When Mg3SSeTe (Imm2) is calculated with PBE+D3(BJ) (remark: doubtful: it includes the strain energy of another functional's geometry), the formation energy from the elements is -1.16 eV per atom.

We ran PBE+D3(BJ) on a freestanding sheet of TiSnSe4 (P2/m) (2 ML) and found that its average nearest-neighbor distance is 2.591 Å, its vertical distance between the top and bottom atoms is 9.197 Å and its mean interlayer spacing ⟨d⟩ is 6.009 Å.

When a freestanding sheet of W3S4Se2 (Cm) (1L) is calculated with PBE+D3(BJ), the cleavage energy Ecl is 0.56 J/m².

We ran GGA-PBEsol on the neutral point defect V_O (next to 1 Si and 2 Sn) in Sn2SiGeO8 (Immm) (supercell size: 24 atoms, reference: pure elements) and found that its energy of formation is 3.97 eV.

We ran GGA-PBEsol on Ga2AlAsSb2 (P3m1) and found that its a-axis lattice constant is 4.243 Å and its unit-cell parameter c is 10.34 Å.

When Pb3Si3N8 (C2) is calculated with LDA (remark: doubtful: it includes the strain energy of another functional's geometry), the formation energy from the elements is -0.15 eV per atom.

When the neutral point defect V_Ge (next to 2 Se and 1 Te) in SnGe3TeSe3 (Pm) (32-atom supercell) is calculated with r²SCAN, the calculated largest gap near EF is 0.617 eV and the calculated highest occupied to lowest unoccupied eigenvalue gap is 0.000 eV.

We ran PET-OMat-S (machine-learned potential) on CoAuSi2 (Pmn2_1) and found that its atomic volume is 14.4 Å³ per atom.

When the neutral point defect V_S (site 3 of 4) in WMoS4 (P-3m1) (supercell size: 36 atoms, reference: pure elements) is calculated with r2SCAN+rVV10 (remark: doubtful: it includes the strain energy of another functional's geometry), the energy of formation is 3.44 eV.

We ran LDA on a freestanding sheet of InB2N3 (R-3c) (3 ML) and found that its ionisation energy is 5.81 eV.

We ran GGA-PBEsol on the neutral point defect V_Sb in In3AsSb2 (Cm) (supercell size: 30 atoms, reference: pure elements) (remark: doubtful: it includes the strain energy of another functional's geometry) and found that its energy of formation is 2.35 eV.

When the neutral point defect Se_Mo (site 4 of 4) in Mo4SSe7 (P3m1) (36-atom supercell) is calculated with LDA, the calculated highest occupied to lowest unoccupied eigenvalue gap is 0.000 eV.

When the (001) face of rock salt CdO (film 14.1 angstroms in thickness) is calculated with LDA, the specific surface energy is 0.95 J/m². In experiments on CdO (Fm-3m), the mean surface energy is 0.5 J/m² (rough surface enthalpy from heat of dissolution of powder, heat of solution calorimetry).

When the point defect Bi_Se in Cd2SSe (P3m1) (1-in-9 replacement) is calculated with HSE06 (remark: doubtful: the step to a band edge, which was taken from another method's bands, may not hold here), the calculated highest occupied to lowest unoccupied eigenvalue gap is 0.380 eV.

We ran GGA-PBEsol on a (10-11) slab of Te (approximately 10 Å thick, with Se on the outermost Te sites) and found that its average nearest-neighbor distance is 2.474 Å, its vertical distance between the top and bottom atoms is 5.651 Å and its distance from a substituent to the closest unsubstituted atom of the slab is 2.618 Å.

When a freestanding sheet of In3GaSe3S (Pm) (3 ML) is calculated with PBE+D3(BJ) (remark: doubtful), the electron affinity is 4.36 eV.

When the (11-20) face of CaGaGeH (P3m1) (film 8.3 angstroms in thickness) is calculated with GGA-PBE, the ionisation energy is 4.15 eV.

When the (010) face of TaNbP2 (Pc) (film 9.4 angstroms in thickness) is calculated with WC (remark: doubtful: it includes the strain energy of another functional's geometry), the specific surface energy is 2.63 J/m².

We ran GGA-PBE on the (11-20) surface of MgSiN2 (P3m1) (7.8 Å film) and found that its calculated minimum direct band gap is 1.663 eV. Measurements on MgSiN2 (Pna21) find a smallest direct gap of 6.35 eV (film, optical transmittance).

When the (11-20) face of Ba2N (R-3m) (film 9.9 angstroms in thickness) is calculated with PET-OMAD-S (machine-learned potential), the specific surface energy is 0.24 J/m².

We ran TPSS on the point defect Pb_In (site 6 of 6) in In6P5Sb (Pm) (1-in-12 replacement) (remark: doubtful: it includes the strain energy of another functional's geometry) and found that its substitution energy is 1.30 eV.

We ran PBE+D3(BJ) on the neutral point defect Cu_i in Ga2NP (P3m1) (36-atom supercell) and found that its density of states within about 0.4 eV of the Fermi energy is 0.076 states/eV per atom.

We ran GGA-PBEsol on the (101) surface of Ba2Mg (I4/mcm) (5.6 Å film) and found that its average nearest-neighbor distance is 3.498 Å, its geometric slab thickness excluding atomic radii is 3.682 Å and its shortest interatomic distance d_min is 3.279 Å.

We ran vdW-DF-C09 on In2Al3Ga3As8 (C2) (remark: doubtful: it includes the strain energy of another functional's geometry) and found that its mixing energy relative to InGa3As4 and InAl3As4 in the Amm2 structure is 2.602 meV per atom.

We ran GGA-PBEsol on the (110) surface of zinc-blende GaAs (F-43m) (10.1 Å film) and found that its ionisation energy is 4.95 eV. Measurements on it find an ionisation energy of 5.56 eV ((110) face).

When the neutral point defect Ti_Mo in TiMoS2Se2 (P3m1) (24-atom supercell) is calculated with PBE+D3(BJ), the average outward movement of the atoms coordinating the defect site is -0.004 Å and the maximum displacement of a host atom from its unrelaxed position is 0.020 Å.

When IrPtRh4Co6 (P1) is calculated with GGA-PBEsol, the atomic volume is 12.3 Å³ per atom.

We ran LDA on the (100) face of In3P2Sb (I-4m2) (film 6.5 angstroms in thickness) and found that its ionisation energy is 4.88 eV.

When Zn3GaAlN4 (Cc) is calculated with PBE+D3(BJ), the atomic volume is 14.2 Å³ per atom.

When the point defect Br_S in a sheet of HfS2 (1-in-24 replacement) is calculated with GGA-PBE (remark: doubtful), the WF is 5.11 eV.

We ran r²SCAN on Au substituting for Pd in Heusler LiPd2Ge (Fm-3m) (1 in 16) and found that its a-axis lattice constant is 6.047 Å, its average distance from the impurity site to the 8 nearest atoms is 2.640 Å and its relative change in volume per atom is 0.955 %.

When a freestanding sheet of rhombohedral Bi2Se3 (1L) is calculated with r²SCAN, the ionisation energy is 6.20 eV.